Computed values

With r²SCAN+U+rVV10, we obtain for NbWCl$_6$ (space group C2, No. 5) an enthalpy of formation of -1.3 eV/atom. With DFT-r2SCAN, we obtain for Ba$_2$NiMnO$_6$ (space group R$\bar{3}$m, No. 166) (remark: the magnetic order is undecided) a largest local moment of 2.20 μB, a J$_s$ of 0.28 T, a Fermi-level spin polarization magnitude of 100 % and an energy by which FM order is favored over the best competing order of 2 meV per magnetic atom. Calculations on V$_3$RuP$_4$ (space group Cmce, No. 64) with PBEsol, at 300 K with vibrations yield a finite-temperature volume V at 300 K (DFT-PBEsol, vibrations included) of 13.14 Å^3/atom. With DFT-PBE, we obtain for MnRuAl (space group P3m1, No. 156) a magnetic moment per atom of 0.1 μB per atom. Calculations on BN (space group F-43m) (compare: structure) with DFT-PBEsol yield a volume calculated with the PBEsol functional of 5.86 Å^3/atom and an E$_f$ (PBEsol) of -1.348 eV/atom. In the lab, BN (F-43m) shows a volume of 5.91 Å³/atom (diffraction) and a formation enthalpy of -266.8 kJ/mol (cubic (c-BN), 298 K, fluorine combustion calorimetry). With r²SCAN+rVV10, we obtain for MnGeTe$_3$ (space group R3m, No. 160) a largest local moment of 3.77 μB, a J$_s$ of 0.28 T, a Fermi-level spin polarization magnitude of 72 % and an energy by which FM order is favored over the best competing order of 6 meV per magnetic atom. With r²SCAN+rVV10, we obtain for Bi4CdTe7 (space group P-3m1) an atomic volume of 34 Å^3/atom. Calculations on MoO$_2$(HPO$_4$)·H$_2$O (space group P2$_1$/m, No. 11) with r²SCAN+D4 yield an enthalpy of formation of -1.8 eV/atom. Calculations on YTa$_2$B$_2$C (space group I4/mmm, No. 139) with DFT-r2SCAN yield a calculated density of 9.37 g cm⁻³, a cohesive energy per atom of 6.92 eV/atom and a Fermi-level density of states of 0.38 per eV per atom. With DFT-r2SCAN, we obtain for Cs$_4$MnPF$_3$ (space group P4/nmm, No. 129) an atomic volume of 27 Å^3/atom. With DFT-r2SCAN, we obtain for RbMn3TiO8 (space group Cm) a calculated density of 3.54 g cm⁻³, a formation energy ΔE$_{cp}$ relative to the most competing phases of 56 meV atom⁻¹ and a cohesive energy per atom of 5.23 eV/atom. With r²SCAN+rVV10, we obtain for Hg$_3$Se$_2$F$_2$ (space group I2$_1$3, No. 199) a magnetic moment per atom of 0.0 μB per atom. Calculations on Al(OH)$_2$F (space group P$\bar{1}$, No. 2) with rev-vdW-DF2 yield an enthalpy of formation of -2.2 eV/atom. With DFT-HSE06, we obtain for Mg(OH)2 (space group Fdd2) a theoretical minimum vertical gap between the valence and conduction bands of 6.93 eV. Calculations on Rb$_3$InV$_2$O$_8$ (space group P$\bar{3}$m1, No. 164) (gap: HSE06, wavelength: 589, thickness: 500) with r²SCAN with independent particles and HSE06's gap, at long wavelengths yield an index of refraction n(λ → ∞) at the independent-particle level of 1.84 and a static birefringence Δn (IPA) of 0.049. Calculations on CuHg$_3$Te$_4$ (space group P$\bar{4}$3m, No. 215) with DFT-r2SCAN yield a calculated density of 7.56 g cm⁻³, a formation energy ΔE$_{cp}$ relative to the most competing phases of 21 meV atom⁻¹, a cohesive energy per atom of 1.94 eV/atom and a Fermi-level density of states of 0.40 per eV per atom. With a test of r²SCAN's magnetic order (no splitting calculated), we obtain for KV2H7 (space group Amm2) a HSE06-calculated average altermagnetic (AM) splitting of opposite-spin bands of 0.000 eV. Calculations on K$_2$V$_7$O$_{11}$ (space group C2, No. 5) with r²SCAN+U yield a largest local moment of 1.87 μB, a J$_s$ of 0.00 T and an energy by which FM order is favored over the best competing order of -65 meV per magnetic atom. Calculations on CsAu$_5$Se$_3$ (space group Ibam, No. 72) with DFT-PBE yield an enthalpy of formation of -0.3 eV/atom. With DFT-PBE, we obtain for LiMn$_6$Ga$_2$Ge$_4$ (space group P6/mmm, No. 191) a largest local moment of 2.20 μB, a J$_s$ of 0.81 T, a Fermi-level spin polarization magnitude of 2 % and an energy by which FM order is favored over the best competing order of 7 meV per magnetic atom. Calculations on sodium fluoride (space group P6$_3$/mmc, No. 194) with DFT-r2SCAN yield an atomic volume of 12 Å^3/atom. Experimentally, NaF (Fm-3m) has a volume of 12.49 Å³/atom (341 K, diffraction). With r²SCAN+rVV10, we obtain for LaRh(BO3)2 (space group R-3) a calculated density of 5.31 g cm⁻³, a formation energy ΔE$_{cp}$ relative to the most competing phases of 57 meV atom⁻¹ and a cohesive energy per atom of 6.52 eV/atom. With DFT-r2SCAN, we obtain for LuAsSe (space group Pnma, No. 62) an atomic volume of 21 Å^3/atom. Calculations on Mg$_3$O(CN$_2$)$_2$ (space group P$\bar{3}$m1, No. 164) with r²SCAN, of the electrons alone, at long wavelengths yield a n of 1.784 and a birefringence magnitude of 0.383.